Stillinger-Weber (force field) run on Hg3Zn2Se2Te3 in Imm2 (remark: without LO-TO splitting) finished: highest phonon wavenumber at q = 0 (without LO–TO splitting) = 307 cm⁻¹
PBEsol run on K2SrSiO4 in I-42m (remark: without LO-TO splitting) finished: highest phonon wavenumber at q = 0 (without LO–TO splitting) = 856 cm⁻¹
MACE-MPA-0 (machine-learned potential) run on LaZn2Al2 in P4/mmm, keeping the SrZn2Al2 lattice (remark: without LO-TO splitting) finished: highest phonon wavenumber at q = 0 (without LO–TO splitting) = 227 cm⁻¹
r²SCAN run on Ga5N2PAs2 in R3m (remark: without LO-TO splitting) finished: highest phonon wavenumber at q = 0 (without LO–TO splitting) = 627 cm⁻¹
HSE06 run on LuYTa2O8 in P2 (remark: without LO-TO splitting) finished: highest phonon wavenumber at q = 0 (without LO–TO splitting) = 830 cm⁻¹
MACE-MPA-0 (machine-learned potential) run on AlB2-type niobium diboride in P6/mmm, [11-20], [0001] shear strain component = +1.2% (remark: without LO-TO splitting) finished: highest phonon wavenumber at q = 0 (without LO–TO splitting) = 759 cm⁻¹
SOGGA run on Ca3AlO in Pm-3m (remark: without LO-TO splitting) finished: highest phonon wavenumber at q = 0 (without LO–TO splitting) = 283 cm⁻¹
r²SCAN run on Cd2Be4S3Se3 in P3m1 (remark: without LO-TO splitting) finished: highest phonon wavenumber at q = 0 (without LO–TO splitting) = 640 cm⁻¹
r²SCAN run on MgLa2 in Cmcm, under biaxial strain of +1% in the (001) plane (remark: without LO-TO splitting) finished: highest phonon wavenumber at q = 0 (without LO–TO splitting) = 197 cm⁻¹
PBEsol run on SiO2 in P6322 (remark: without LO-TO splitting) finished: highest phonon wavenumber at q = 0 (without LO–TO splitting) = 1242 cm⁻¹ [experiment: SiO2 (rutile (stishovite), P42/mnm): highest zone-centre phonon 967 cm⁻¹ (Raman scattering)]
HSE06 run on Cd3ZnSe3Te in Pm, under biaxial strain of -1.6% in the (010) plane (remark: without LO-TO splitting) finished: highest phonon wavenumber at q = 0 (without LO–TO splitting) = 213 cm⁻¹
Stillinger-Weber (force field) run on Hg3SSeTe in Imm2 (remark: without LO-TO splitting) finished: highest phonon wavenumber at q = 0 (without LO–TO splitting) = 333 cm⁻¹
PBEsol run on Ta2Nb3VN6 in P-6m2 (remark: without LO-TO splitting) finished: highest phonon wavenumber at q = 0 (without LO–TO splitting) = 674 cm⁻¹
N12 run on CsRb2KH4 in P4/mmm, under biaxial strain of -4.5% in the (001) plane (remark: without LO-TO splitting) finished: highest phonon wavenumber at q = 0 (without LO–TO splitting) = 793 cm⁻¹
r²SCAN+D3(BJ) run on GaBr2I in P-1, P = 2 GPa (remark: without LO-TO splitting) finished: highest phonon wavenumber at q = 0 (without LO–TO splitting) = 320 cm⁻¹
SevenNet-0 (machine-learned potential) run on InGa3PAs3 in Amm2 (remark: without LO-TO splitting) finished: highest phonon wavenumber at q = 0 (without LO–TO splitting) = 302 cm⁻¹
PBEsol run on RuPSe in P21/c, under biaxial strain of +0.75% in the (001) plane (remark: without LO-TO splitting) finished: highest phonon wavenumber at q = 0 (without LO–TO splitting) = 383 cm⁻¹
r²SCAN run on Sc2ZrN3 in Immm, -0.5% uniaxial strain along [010] (remark: without LO-TO splitting) finished: highest phonon wavenumber at q = 0 (without LO–TO splitting) = 554 cm⁻¹
r²SCAN run on Ag2CdHfS2Te2 in Fmm2 (remark: without LO-TO splitting) finished: highest phonon wavenumber at q = 0 (without LO–TO splitting) = 341 cm⁻¹
SevenNet-l3i5 (machine-learned potential) run on HfPdCuIn in F-43m, under biaxial strain of +4.5% in the (110) plane (remark: without LO-TO splitting) finished: highest phonon wavenumber at q = 0 (without LO–TO splitting) = 180 cm⁻¹
GAM run on PtNiAl2 in Fm-3m (remark: without LO-TO splitting) finished: highest phonon wavenumber at q = 0 (without LO–TO splitting) = 330 cm⁻¹
r²SCAN+D3(BJ) run on HfSSe in P3m1 (remark: without LO-TO splitting) finished: highest phonon wavenumber at q = 0 (without LO–TO splitting) = 322 cm⁻¹
PET-OMAD-S (machine-learned potential) run on Cu4ZrTe4 in I-42m, keeping the Cu4TiTe4 lattice (remark: without LO-TO splitting) finished: highest phonon wavenumber at q = 0 (without LO–TO splitting) = 261 cm⁻¹
CAM-B3LYP run on Hf2PtNiGe2 in R3m (remark: without LO-TO splitting) finished: highest phonon wavenumber at q = 0 (without LO–TO splitting) = 249 cm⁻¹